Within Stillinger-Weber (force field), HgCd3Se2Te2 (R3m) is found to have a bulk modulus B of 47 GPa.
Within SevenNet-l3i5 (machine-learned potential), YGeTaO₆ (P312, No. 149) ((0001)-plane biaxial strain: -3%, cell clamped out of plane) is found to have a strain energy per atom of 31.55 meV atom⁻¹ and an average in-plane stress (σxx + σyy)/2 (tensile > 0) of -14.23 GPa.
Ti₂H₃Br₃ (Amm2, No. 38) was studied in r2SCAN+D3(BJ), where its average DOS within approximately ±0.2 eV of the Fermi level equals 0.276 states/eV per atom, its DOS spin polarization near EF equals 48.85 % and its largest on-site spin moment equals 0.217 μB.
Within r2SCAN+rVV10, B2 TiNi (Pm-3m) is found to have an average DOS within approximately ±0.2 eV of the Fermi level of 1.253 states/eV per atom and a Fermi-surface average of vF of 3.623 10⁵ m/s.
Within DFT-r2SCAN, Mo₅MgS₈ (F4̄3m, No. 216) is found to have a polycrystalline Poisson's ratio ν (Hill average) of 0.357, a longitudinal sound velocity vl (polycrystalline) of 6.183 km s⁻¹, a transverse elastic wave velocity in the polycrystal of 2.918 km s⁻¹ and a Debye temperature from elastic constants of 369.6 K.
selenium (C2/c, No. 15) ((001)-plane biaxial strain: +1%, cell clamped out of plane) was studied in rev-vdW-DF2, where its directional harmonic mean hole mass ⟨1/mh*⟩⁻¹ equals 1.024 m_0, its strain energy per atom equals 0.461 meV atom⁻¹ and its average in-plane stress (σxx + σyy)/2 (tensile > 0) equals 0.350 GPa. Measurements on unstrained Se (trigonal, P3121) find a hole mass of 1.4 m_e (density-of-states).
molybdenum digermanide (P6₂22, No. 180) (+0.75% equibiaxial strain in (0001)) was studied in DFT-r2SCAN, where its strain energy per atom equals 1.639 meV atom⁻¹ and its average in-plane stress (σxx + σyy)/2 (tensile > 0) equals 2.268 GPa.
Within rev-vdW-DF2, ordered Cd₀.₃₇₅Hg₀.₆₂₅O (P1, No. 1) (under 2 GPa) (remark: doubtful) is found to have a directional harmonic mean hole mass ⟨1/mh*⟩⁻¹ of 1.252 m_0.
ZnRh₂Fe (P4/mmm, No. 123) was studied in PET-OMat-S (machine-learned potential), where its Voigt–Reuss–Hill shear modulus equals 77.84 GPa, its Hill Young's modulus EH equals 203.7 GPa, its C11 equals 257.6 GPa, its C12 equals 149.9 GPa, its C13 equals 135.4 GPa and its C33 equals 242.3 GPa.
CH₃N₃O₂S (P1̄, No. 2) was studied in HISS (remark: doubtful), where its directional harmonic mean hole mass ⟨1/mh*⟩⁻¹ equals 4.019 m_0.
Sn₈Au₂Ni₃Co (Pm, No. 6) was studied in PET-OMat-S (machine-learned potential), where its volume equals 20.2 A^3/atom.
Within PET-OMat-S (machine-learned potential), RhV (Pmma, No. 51) (remark: without LO-TO splitting) is found to have a highest Γ-point phonon frequency of 229 cm-1.
Within DFT-r2SCAN, Al₂Au₂C₃ (R3m, No. 160) (under 4.5 GPa) is found to have a volumetric strain of -3.054 %.
Within DFT-PBEsol, ordered CoSi₀.₅Ge₀.₅ (Cm, No. 8) is found to have a calculated energy gap of 0.00 eV.
InAu₂PdCu (P3m1, No. 156) was studied in DFT-r2SCAN (remark: doubtful: it includes the strain energy of another functional's geometry), where its formation energy per atom equals -0.17 eV/atom.
CoGeSi (P63/mmc) was studied in MACE-MPA-0 (machine-learned potential), where its lowest optical-branch frequency at the BZ center (negative for an imaginary mode) equals -171.2 cm-1.
Ta2WSi3C6 (P3m1) was studied in optB86b-vdW, where its average DOS within approximately ±0.4 eV of the Fermi level equals 0.269 states/eV per atom.
Sn₅Mg₂S₅Se₂ (R3m, No. 160) was studied in DFT-r2SCAN, where its volume equals 23.4 A^3/atom.
BiPdGd (P4₂/mmc, No. 131) was studied in SCAN+rVV10, where its calculated energy gap equals 0.00 eV. In the lab, BiPdGd (F-43m) shows a band gap of 0.07 eV (polycrystal, thermal activation of resistivity above room temperature).
Au₄CaP₂ (R3̄m, No. 166) was studied in PET-MAD-S 1.6 (machine-learned potential), where its lowest optical-branch frequency at the BZ center (negative for an imaginary mode) equals -53.69 cm-1.
La2NiCu (Amm2) was studied in DFT-HSE06 (remark: doubtful: it includes the strain energy of another functional's geometry), where its energy per atom referenced to the P21/m structure equals 8.58 meV atom⁻¹.
Within DFT-r2SCAN, Zr₇HfC₄P (R3m, No. 160) is found to have an average DOS within approximately ±0.4 eV of the Fermi level of 0.370 states/eV per atom, a Voigt–Reuss–Hill shear modulus of 89.53 GPa, a Hill Young's modulus EH of 220.7 GPa, a C11 of 314.1 GPa, a C12 of 73.22 GPa and a C13 of 68.47 GPa.
WNi4 (I4/m) was studied in DFT-r2SCAN, where its volume equals 11.4 A^3/atom. In experiments on WNi4 (I4/m), the volume is 11.67 Å³/atom (diffraction).
Hg₃Pt₂Y₃ (P6̄2m, No. 189) was studied in DFT-HSE06, where its calculated energy gap equals 0.00 eV.
Within DFT-r2SCAN, Rh₂SrO₆ (P3̄1m, No. 162) (remark: doubtful) is found to have a C44 of 31.26 GPa, a polycrystalline Poisson's ratio ν (Hill average) of 0.395, a longitudinal sound velocity vl (polycrystalline) of 5.073 km s⁻¹, a transverse elastic wave velocity in the polycrystal of 2.117 km s⁻¹ and a Debye temperature from elastic constants of 297.2 K.
ordered Mg₀.₂Hg₀.₄Zn₀.₄Te (R3m, No. 160) (R3m chemical order, 36% hetero-pairs) was studied in PET-OMat-S (machine-learned potential), where its C44 equals 13.43 GPa, its highest Γ-point phonon frequency of the simulation cell equals 256.0 cm-1, its E_rel (reference: R3m ordering, 43% unlike pairs) equals -0.011 meV atom⁻¹, its polycrystalline Poisson's ratio ν (Hill average) equals 0.318, its longitudinal sound velocity vl (polycrystalline) equals 3.083 km s⁻¹ and its transverse elastic wave velocity in the polycrystal equals 1.593 km s⁻¹.
MnTl₂F₄ (I4/mmm, No. 139) was studied in SevenNet-0 (machine-learned potential), where its volume equals 18.6 A^3/atom.
CS2 (Cmce) (-2.4% biaxial strain in the (001) plane) was studied in r2SCAN+D3(BJ), where its calculated energy gap equals 3.24 eV.
VNbTi₂Si₄ (Pmmm, No. 47) was studied in DFT-r2SCAN, where its calculated energy gap equals 0.00 eV.
Within rSCAN, GaNb₄C₂P (P6̄m2, No. 187) (remark: doubtful: it includes the strain energy of another functional's geometry) is found to have a formation energy per atom of -0.81 eV/atom.
Within WC, LiHfIrGe (F-43m) is found to have a volume of 15.0 A^3/atom.
γ-silicon nitride (+3% equibiaxial strain in (111)) was studied in TM, where its volume equals 8.7 A^3/atom. Measurements on unstrained Si3N4 (P63/m) find a volume of 10.39 Å³/atom (150 K, diffraction).